{"formula": "tetragonal calcium silver antimonide (CaAg6Sb2)", "sg": "P4/mmm", "xc": "GGA-PBEsol", "cell volume per atom [A^3/atom]": 20.7}
{"formula": "orthorhombic Ti-Ta-Ru compound Ti5TaRu6", "sg": "Cmmm", "case": "under biaxial strain of -2% in the (100) plane", "xc": "r2SCAN meta-GGA", "cell volume per atom [A^3/atom]": 14.3}
{"formula": "tetragonal uranium cobalt germanide (UCo2Ge2)", "sg": "I4/mmm", "case": "under biaxial strain of +1.6% in the (001) plane", "xc": "DFT-LDA", "cell volume per atom [A^3/atom]": 15.0, "observed": "unstrained UCo2Ge2 (I4/mmm): volume 15.81 Å³/atom (diffraction)"}
{"formula": "monoclinic Pb6STe5", "sg": "C2/m", "xc": "GGA-PBEsol", "cell volume per atom [A^3/atom]": 31.8}
{"formula": "NiAu7", "sg": "I4/mmm", "xc": "SevenNet-0 (machine-learned potential)", "remark": "doubtful", "cell volume per atom [A^3/atom]": 17.3}
{"formula": "tetragonal AsH4Br", "sg": "P4/nmm", "xc": "PET-MAD-S 1.6+D3(BJ) (machine-learned potential)", "cell volume per atom [A^3/atom]": 14.3}
{"formula": "cubic nickel silicide (Ni7Si)", "sg": "Fm-3m", "xc": "SevenNet-l3i5 (machine-learned potential)", "cell volume per atom [A^3/atom]": 10.8}
{"formula": "RuRh3Co2", "sg": "P3m1", "xc": "GGA-PBEsol", "cell volume per atom [A^3/atom]": 12.6}
{"formula": "cubic Li-Lu-Ni-Sn compound LiLuNiSn", "sg": "F-43m", "xc": "GGA-PBEsol", "cell volume per atom [A^3/atom]": 16.2}
{"formula": "orthorhombic magnesium tin sulfide (Mg4Sn3S7)", "sg": "Imm2", "xc": "GGA-PBEsol", "cell volume per atom [A^3/atom]": 20.4}
{"formula": "orthorhombic hafnium titanium vanadium oxide (HfTi2VO8)", "sg": "C222", "case": "under biaxial strain of -0.8% in the (100) plane", "xc": "PET-OMat-S (machine-learned potential)", "cell volume per atom [A^3/atom]": 12.2}
{"formula": "orthorhombic gallium yttrium nitride (GaY3N4)", "sg": "Imm2", "xc": "SevenNet-l3i5 (machine-learned potential)", "cell volume per atom [A^3/atom]": 16.1}
{"formula": "cubic barium niobium sulfide (BaNbS3)", "sg": "Pm-3m", "case": "under biaxial strain of +1.5% in the (001) plane", "xc": "GGA-PBEsol", "cell volume per atom [A^3/atom]": 22.9}
{"formula": "orthorhombic platinum palladium silicide (PtPdSi)", "sg": "Amm2", "case": "uniaxial [100] strain of +1.5%", "xc": "GGA-PBEsol", "cell volume per atom [A^3/atom]": 14.2}
{"formula": "orthorhombic Ba3Ag3AlCd2Ge6", "sg": "F222", "xc": "r2SCAN meta-GGA", "cell volume per atom [A^3/atom]": 23.5}
{"formula": "Cd3N2", "sg": "R-3c", "xc": "PET-OMat-S (machine-learned potential)", "cell volume per atom [A^3/atom]": 16.2}
{"formula": "rhombohedral Ca-Cu-Ga compound CaCu2Ga", "sg": "R-3m", "xc": "HSE06 hybrid DFT", "cell volume per atom [A^3/atom]": 19.5}
{"formula": "rhombohedral Ti-Al-Co compound Ti2Al3Co3", "sg": "R-3m", "xc": "EAM (force field)", "cell volume per atom [A^3/atom]": 14.7}
{"formula": "monoclinic C4H8N2OS", "sg": "P2_1/c", "case": "P = 4 GPa", "xc": "PET-OMAD-S+D3(BJ) (machine-learned potential)", "cell volume per atom [A^3/atom]": 7.4, "observed": "C4H8N2OS (P21/c) at ambient pressure: volume 10.29 Å³/atom (298 K, diffraction)"}
{"formula": "orthorhombic Ni-Co compound Ni2Co7", "sg": "Immm", "xc": "SevenNet-0 (machine-learned potential)", "cell volume per atom [A^3/atom]": 10.8}
{"formula": "orthorhombic LaInO3", "sg": "Pnma", "case": "under biaxial strain of +1.2% in the (001) plane", "xc": "PET-OMAD-S (machine-learned potential)", "cell volume per atom [A^3/atom]": 14.4, "observed": "unstrained LaInO3 (Pnma): volume 13.97 Å³/atom (295 K, diffraction)"}
{"formula": "tetragonal In-Co-Ni compound In2CoNi9", "sg": "P4/mmm", "xc": "MACE-MPA-0 (machine-learned potential)", "cell volume per atom [A^3/atom]": 12.3}
{"formula": "rhombohedral Ba2ZnTeO6", "sg": "R-3m", "xc": "PET-MAD-S 1.6 (machine-learned potential)", "cell volume per atom [A^3/atom]": 14.1}
{"formula": "cotunnite HfO2", "case": "uniaxial [010] strain of +2%", "xc": "GGA-PBEsol", "cell volume per atom [A^3/atom]": 9.8, "observed": "unstrained HfO2 (P21/c): volume 11.53 Å³/atom (diffraction)"}